Calculated properties

We ran PBEsol on Ni3PtAl4 [Pmmm] and found that its bulk elastic modulus is 179 GPa. When SrW2Si2C [P4/mmm] is calculated with MACE-MPA-0 (machine-learned potential), the bulk elastic modulus is 148 GPa. When TiNi4Ga [Cmmm] is calculated with SevenNet-0 (machine-learned potential), the bulk elastic modulus is 186 GPa. We ran rVV10 on Al2TeSe [P-6m2] and found that its bulk elastic modulus is 28 GPa. We ran PBEsol on Sc2Hf2O5Se2 [I4/mmm] and found that its bulk elastic modulus is 135 GPa. We ran HSE06 on TaCo2In [Fm-3m] and found that its bulk elastic modulus is 156 GPa. We ran PBEsol on NbMo5 [Cmmm] and found that its bulk elastic modulus is 264 GPa. We ran HSE06 on YRu [Pm-3m] and found that its bulk elastic modulus is 120 GPa. We ran PBEsol on CsCl-type YZn (P = 0.5 GPa) and found that its bulk elastic modulus is 68 GPa. In experiments on YZn (Pm-3m) at ambient pressure, the bulk modulus is 64.2 GPa (single crystal, from single-crystal elastic constants). When NiAl [P213] is calculated with PBEsol, the bulk elastic modulus is 166 GPa. Measurements on NiAl (Pm-3m) find a bulk modulus of 158 GPa. We ran r²SCAN on Mg2In [Immm] and found that its bulk elastic modulus is 45 GPa. When GdGaAl3 [I4mm] is calculated with r²SCAN, the bulk elastic modulus is 79 GPa. When InY4Zn2Al [R-3m] is calculated with PET-OMAD-S (machine-learned potential), the bulk elastic modulus is 60 GPa. When Ti2WC2 [R3m] is calculated with PET-OMat-S (machine-learned potential), the bulk elastic modulus is 227 GPa. When SrCaO2 [Pnma] is calculated with SevenNet-0 (machine-learned potential), the bulk elastic modulus is 80 GPa. We ran HSE06 on Sc3MoRu4 [P4/mmm] and found that its bulk elastic modulus is 176 GPa. When K2ThSnSe3S [Pm] is calculated with PET-MAD-S 1.6+D3(BJ) (machine-learned potential), the bulk elastic modulus is 36 GPa. When MgScPdNi [F-43m] is calculated with PBEsol, the bulk elastic modulus is 111 GPa. We ran PBEsol on NaGaSiO4 [I-4] and found that its bulk elastic modulus is 52 GPa. We ran PBEsol on TiRuIrGa [F-43m] and found that its bulk elastic modulus is 251 GPa. We ran r²SCAN on Ca3Hg2Ga [P4/mmm] and found that its bulk elastic modulus is 42 GPa. When Cu3C [R-3c] is calculated with MACE-MPA-0 (machine-learned potential), the bulk elastic modulus is 83 GPa. When LaCo2Ga2 [I4/mmm] is calculated with HSE06, the bulk elastic modulus is 95 GPa. We ran PET-MAD-S 1.6 (machine-learned potential) on FrTl2NbSeS3 [Cm] and found that its bulk elastic modulus is 13 GPa.